Computed values

CrSi2-type niobium digermanide was studied in isotropic Eliashberg theory in r2SCAN, where its Tc obtained from the isotropic Eliashberg equations with the r²SCAN functional equals 5.8 K. Experiment gives NbGe2 (P6222) a superconducting temperature of 2 K (roughly, by heat capacity, on a single crystal).
Within isotropic Eliashberg theory in r2SCAN, L12 Zr3Al is found to have a Tc obtained from the isotropic Eliashberg equations with the r²SCAN functional of 0.7 K. In experiments on it, the superconducting temperature is 0.73 K.
Hf3Nb2B6 [Cmmm, no. 65] was studied in isotropic Eliashberg theory in r2SCAN, where its Tc obtained from the isotropic Eliashberg equations with the r²SCAN functional equals 0.0 K.
InTe [Fm-3m] was studied in isotropic Eliashberg theory in r2SCAN, where its Tc obtained from the isotropic Eliashberg equations with the r²SCAN functional equals 3.3 K. In experiments on it, the superconducting temperature is 3.5 K (NaCl type, metastable, retained from high pressure, approximate).
Within isotropic Eliashberg theory in r2SCAN, Ti4WC5 [R-3m, no. 166] is found to have a Tc obtained from the isotropic Eliashberg equations with the r²SCAN functional of 3.5 K.
Within isotropic Eliashberg theory in r2SCAN, TaGe [P213, no. 198] is found to have a Tc obtained from the isotropic Eliashberg equations with the r²SCAN functional of 0.0 K.
Sr3Cu4Sb4 [C2/m, no. 12] was studied in isotropic Eliashberg theory in r2SCAN, where its Tc obtained from the isotropic Eliashberg equations with the r²SCAN functional equals 0.0 K.
Within isotropic Eliashberg theory in r2SCAN, ThSbTe [P4/nmm, no. 129] is found to have a Tc obtained from the isotropic Eliashberg equations with the r²SCAN functional of 0.1 K.